r2SCAN+rVV10 run on HgS (Pnma, no. 62) finished: hole mass (harmonic mean over directions) = 0.750 m_e
r2SCAN+rVV10 run on VMnSe5 (P21/m, no. 11), in the NbMnSe5 lattice finished: density of states within about 0.4 eV of the Fermi level = 0.329 states/eV per atom, spin polarisation near the Fermi level = 81.59 %, largest spin moment on one atom = 3.454 μB
LDA run on CsCl-type CoFe finished: net moment = 2.18 μB/atom; vs expt.: saturation moment per atom 2.35 μB (CuZn type, 0 K, ordered state)
r2SCAN+D3(BJ) run on ordered In0.75Ga0.25S (Cm, no. 8) finished: theoretical smallest direct gap = 1.285 eV
rVV10 run on CAuClSe (Cmcm, no. 63), (010) biaxial strain, ε∥ = -1.5%, ε⊥ = 0 finished: theoretical smallest direct gap = 1.643 eV
optB88-vdW run on La2Ru2PbSi (P4mm) (remark: doubtful: it includes the strain energy of another functional's geometry) finished: energy of formation = -0.47 eV/atom
SevenNet-0 (machine-learned potential) run on wurtzite MnTe, biaxially strained by +1% in the (10-10) plane (remark: not the ground state) finished: volume = 32.7 Å³/atom; vs expt.: unstrained MnTe (P63/mmc): volume 24.89 Å³/atom (diffraction)
HSE12s run on Nb11Mo (Immm, no. 71), in the V11Mo lattice (remark: doubtful: it relaxed to a cell whose proportions differ from the given one's by over 8%) finished: density of states within about 0.4 eV of the Fermi level = 0.674 states/eV per atom
PBEsol run on ordered Mg0.25Cd0.25Zn0.5Se0.5S0.5 (Cm, no. 8) finished: density = 4.427 g/cm³, mean distance to the nearest neighbour = 2.407 Å, lattice constant a = 14.93 Å, lattice constant b = 4.004 Å, lattice constant c = 6.931 Å, β of the conventional cell = 117.6 °
OFR2 run on MgLaNO (Pca21) finished: hole mass (harmonic mean over directions) = 0.914 m_e
r2SCAN run on LuSeO3F (P-1, no. 2), biaxially strained by -0.5% in the (001) plane finished: lattice constant a = 4.269 Å, lattice constant b = 6.416 Å, lattice constant c = 6.829 Å, density = 5.780 g/cm³, mean distance to the nearest neighbour = 1.850 Å, shortest distance from O to its first shell of neighbours = 1.676 Å; vs expt.: LuSeO3F (P-1): a = 6.449, b = 6.844, c = 4.28 Å (on the paper's own axes)
r2SCAN run on BePb5S4Te2 (P3m1, no. 156) finished: theoretical smallest direct gap = 1.217 eV